r²SCAN gives a neutral Pt interstitial in SrScPt2Zn (I-4m2) (25-atom cell) an electronic DOS in a window of about ±0.4 eV centered on the Fermi energy of 0.493 states/eV per atom.
HSE gives a neutral lanthanum-site vacancy (V_La) in Ca2La4As3N2 (No. 139) (33-atom cell, chemical potentials of the pure elements) (remark: doubtful: it includes the strain energy of another functional's geometry) a defect formation energy of 1.8 eV.
GGA-PBEsol predicts that the (001) surface of Ti2NiP (P21/m) (12.9 Å film) has a calculated bandgap energy of 0.0 eV.
r²SCAN+rVV10 predicts that Sc substituting for Y (6-fold site) in YNi3Ga2 (P6/mmm) (1 in 6) has a substitution energy E_sub of 0.1 eV.
HSE gives a neutral tungsten-site vacancy (V_W) in TaWSi (No. 62) (simulation box of 24 atoms) an electronic DOS in a window of about ±0.4 eV centered on the Fermi energy of 0.382 states/eV per atom.
r²SCAN gives a neutral platinum-site vacancy (V_Pt) (next to 3 Ca and 6 Ge) in CaPtGe (No. 157) (simulation box of 27 atoms) an electronic DOS in a window of about ±0.4 eV centered on the Fermi energy of 0.505 states/eV per atom.
PET-OMat-S (machine-learned potential) gives MgHf2S4 (No. 12) an average volume per atom of 20 Å³/atom.
r²SCAN gives a (010) slab of ordered Sc0.8Ga0.2N (No. 71) (8.9 Å thick layer) a calculated minimum direct band gap of 0.974 eV.
r²SCAN gives a neutral zinc-site vacancy (v_Zn) in V2ZnN (No. 166) (simulation box of 28 atoms) an electronic DOS in a window of about ±0.4 eV centered on the Fermi energy of 0.627 states/eV per atom.
GGA-PBEsol predicts that neutral antisite nickel on the iron sublattice (Ni_Fe) (next to 4 Fe and 8 Ni) in CrFe5Ni6 (No. 12) (24-atom cell, chemical potentials of the pure elements) (remark: doubtful) has a defect formation energy of 0.1 eV.
r²SCAN gives a boron dopant on a sulfur site (B_S) (site 2 of 3) in pentavanadium octasulfide (V5S8) (No. 12) (1 out of 16) (remark: doubtful: the moment doesn't fit the electron count, so bands are partly filled on this k-mesh) a cell spin magnetic moment of 14.67 Bohr magnetons and a highest spin moment of any atom of 1.924 Bohr magnetons.
PET-OMAD-S (machine-learned potential) predicts that Au substituting for Zn in MgHg2ZnTe4 (P3m1) (1 in 4) has a substitution energy E_sub of 1.1 eV.
optB86b-vdW predicts that an aluminum dopant on an iron site (Al_Fe) (next to 8 Fe) in Fe6Co2PtNi (No. 99) (Al doping level: 16.7%) has an electronic DOS in a window of about ±0.4 eV centered on the Fermi energy of 0.887 states/eV per atom, a DOS spin polarization near E_F of -49.67 %, a cell spin magnetic moment of 16.52 Bohr magnetons and a highest spin moment of any atom of 2.793 Bohr magnetons.
HSE gives a (11-20) slab of YAlCO (No. 166) (3.4 Å thick layer) a calculated bandgap energy of 1.8 eV.
SCAN predicts that a sheet of GaSe has a conduction band minimum below the vacuum level of 3.8 eV.
rVV10 predicts that a sheet of ordered MoSSe0.5Te0.5 (No. 12) (1L) has a ΔE_f of -0.6 eV per atom.
r²SCAN predicts that a neutral arsenic-site vacancy (V_As) (next to 3 Hf and 3 Sr) in SrHf3As4 (No. 194) (simulation box of 48 atoms) has an electronic DOS in a window of about ±0.4 eV centered on the Fermi energy of 0.354 states/eV per atom.
r²SCAN predicts that Cd3Pb5Sn2Se4Te6 (C2) (remark: doubtful: the gap is so narrow that the bands may be inverted) has a conduction-band effective mass of 0.23 m_0.
HSE gives the (110) surface of RhCo2Ni (P4mm) (5.4 Å film) (remark: doubtful: the cells may be in different spin or electronic states, so their differences needn't come from the stated change) an electron work function of 4.4 eV.
GGA-PBEsol predicts that a neutral zirconium-site vacancy (V_Zr) in Zr3InB (No. 221) (35-atom cell, chemical potentials of the pure elements) has a defect formation energy of 3.5 eV.
In the lab, undoped Li3TaO4 (C2/c) shows a smallest direct gap of 4.85 eV (diffuse reflectance). HSE gives a niobium dopant on a tantalum site (Nb_Ta) in β-trilithium tantalate (1 out of 4) a calculated largest eigenvalue gap in the neighborhood of the Fermi level of 5.862 eV and a calculated ε(lowest unoccupied) − ε(highest occupied) of 5.862 eV.
r²SCAN+D3(BJ)-ATM predicts that a neutral Te-on-Hg antisite (site 5 of 5) in CdHg5STe5 (Cm) (36-atom cell, from the pure elements) (remark: doubtful: it includes the strain energy of another functional's geometry) has a defect formation energy of 1.6 eV.
TASK predicts that a (100) slab of magnesium telluride (MgTe) (No. 136) (7.8 Å thick layer) has a conduction band minimum below the vacuum level of 1.9 eV.
PET-OMat-S (machine-learned potential) predicts that TaNbC (No. 26) has an average volume per atom of 14 Å³/atom.
mBEEF gives ordered In0.2Ga0.2Al0.6Sb (No. 44) a calculated bandgap energy of 1.0 eV.
LDA gives a neutral In interstitial in In2Ga2S3Te (Pm) (32-atom cell, from the pure elements) (remark: doubtful: it relaxed to a cell whose proportions differ from the given one's by over 8%) a defect formation energy of 1.7 eV.
r²SCAN predicts that a zinc dopant on a gallium site (Zn_Ga) (6-fold site) in LaNiGa3 (No. 107) (1 out of 15) has an electronic DOS in a window of about ±0.4 eV centered on the Fermi energy of 0.493 states/eV per atom.
r²SCAN predicts that a bromine dopant on a selenium site (Br_Se) in Cd7S5Se2 (No. 119) (1 out of 4) has a substitution energy E_sub of 0.9 eV.
MS0 predicts that AuAg4 (No. 139) (remark: doubtful: it includes the strain energy of another functional's geometry) has a ΔE_f of 0.0 eV per atom.
PET-OMat-S (machine-learned potential) gives a neutral La interstitial in La2Zn2In (P4/mbm) (30-atom cell, from the pure elements) a defect formation energy of 1.5 eV.
v2-sregTM predicts that NbCoNiAl (No. 216) has a net magnetic moment μ of 0.4 μ_B/atom.
GGA-PBEsol predicts that V4N5 (No. 87) has an electronic DOS in a window of about ±0.4 eV centered on the Fermi energy of 0.543 states/eV per atom.